K4(C4H4O6)2·H2O (space group C2) was studied in r2SCAN+rVV10, where its density equals 2.07 g/cm³, its energy above competing phases equals 124 meV/atom and its cohesive energy equals 4.75 eV/atom.
Within r2SCAN+rVV10, AgIn2PS2 (space group I-4m2) is found to have a volume of 24.7 Å³/atom.
Within r2SCAN, SrY2Se4 (space group Pnma) is found to have a bulk modulus of 55 GPa.
NbCuSi (space group P4/nmm) was studied in anisotropic Eliashberg theory in r2SCAN, where its superconducting temperature by anisotropic Eliashberg theory in r2SCAN, with any correction for spin-orbit coupling equals 0.0 K.
In the lab, Ge3N4 (P31c) shows a density of 5.25 g/cm³ (α). Ge3N4 (space group P31c) was studied in r2SCAN, where its density equals 5.20 g/cm³, its energy above competing phases equals -130 meV/atom and its cohesive energy equals 4.53 eV/atom.
Within r2SCAN, the (010) surface of Al2TeS2 (space group Cc) is found to have a surface energy of 0.37 J/m2.
Within r2SCAN, Y3Mg2Pd3 (space group P63/mcm) is found to have a net moment of 0.00 μB/atom.
TiOS (space group P213) was studied in HSE06, where its computed least direct gap equals 2.86 eV.
Within r2SCAN, the CuAl2-type Cr2B(321) surface (NM calculation) is found to have a surface energy of 3.90 J/m2.
Within r2SCAN, CuHg2AlS4 (space group I-4) is found to have a net moment of 0.00 μB/atom.
Within r2SCAN, the LiSc3Rh4(02-21) surface (space group R-3m) is found to have a work function of 3.55 eV.
LiNiTiO4 (space group C2/c) was studied in r2SCAN+U, where its energy of formation equals -2.25 eV/atom.
Within r2SCAN+rVV10, MgCd3S4 (space group P-43m) is found to have a hydrostatic piezoelectric coefficient of 0.0 pC/N, a largest piezoelectric shear coefficient of 13.1 pC/N and a largest coupling of a shear thickness vibration of 5.82 %.
Experimentally, Bi2Te1.5S1.5 (alloy, R-3m) has a band gap of 0.2 eV (ARPES at 10-80 K). Within HSE06, Bi4Te3S3 (space group R3m) is found to have a computed least direct gap of 0.66 eV.
spinel Sn3N4 (space group Fd-3m) was studied in r2SCAN, where its energy of formation equals 0.08 eV/atom.
Within r2SCAN, the AlZr3N4(100) surface (space group Pm-3m) is found to have a surface energy of 1.29 J/m2.
ScZnIn (space group P63mc) was studied in phonons alone in r2SCAN, at 300 K, where its mean free path of electrons at 300 K in r2SCAN, with any correction for spin-orbit coupling equals 26.2 nm and its phonon-limited resistivity at 300 K equals 17.43 μΩ cm.
Within r2SCAN, quasi-harmonic to first order, Ca3Si2O7 (space group P21/c) is found to have a mean linear thermal expansion at 300 K by r2SCAN of 10.8 10⁻⁶/K, a mean linear thermal expansion from 300 to 1000 K by r2SCAN of 12.2 10⁻⁶/K, a mean Grüneisen parameter at 300 K by r2SCAN of 1.33 and a thermal pressure coefficient at 300 K by r2SCAN of 2.89 MPa/K.
W2Al3Ge (space group P1) was studied in r2SCAN, where its spin polarisation of the current, negative for the minority spin equals 0.00 %, its lowest plasma frequency of any direction equals 2.31 eV, its highest plasma frequency of any direction equals 2.70 eV, its resistivity times mean free path equals 35.9 10⁻¹⁶ Ω m², its resistivity times mean free path, along the best axis equals 28.4 10⁻¹⁶ Ω m² and its resistivity times mean free path, along the worst axis equals 42.8 10⁻¹⁶ Ω m².
Pd5Se (space group C2/m) was studied in r2SCAN, where its width of the hyperbolic range of photon energy equals 0.00 eV, its chroma C* equals 4, its lightness L* equals 82, its redness a* equals 1, its yellowness b* equals 4 and its least plasma energy over polarisations equals 3.59 eV.
Within r2SCAN, Y3PdAl3Ge2 (space group P-62m) is found to have a computed band gap of 0.00 eV.
Within Boltzmann equation in PET-MAD, on a structure that the potential relaxed and DFT didn't, Y2O2(O2) (space group C2/m) (temperature: 300) is found to have a share of the lattice thermal conductivity that is tunnelling between modes at 300 K by the Boltzmann equation in a learned potential of 1.00 %, a share of the heat-carrying phonons' scattering that is by four-phonon collisions at 300 K by the Boltzmann equation in a learned potential of 4.0 %, a free path beyond which half of the heat is carried at 300 K by the Boltzmann equation in a learned potential of 35.9 nm, a lattice thermal conductivity along a at 300 K by the Boltzmann equation in a learned potential of 18.58 W/(m K), a lattice thermal conductivity along b at 300 K by the Boltzmann equation in a learned potential of 18.05 W/(m K) and a lattice thermal conductivity along c at 300 K by the Boltzmann equation in a learned potential of 14.45 W/(m K).
SrTeO4 (space group Pbcn) was studied in HSE06, where its net moment equals 0.00 μB/atom.
Ti3BiTe (space group P4/nmm) was studied in r2SCAN, where its density equals 6.80 g/cm³, its energy above competing phases equals 113 meV/atom, its cohesive energy equals 4.10 eV/atom and its states at Fermi level equals 0.63 per eV per atom.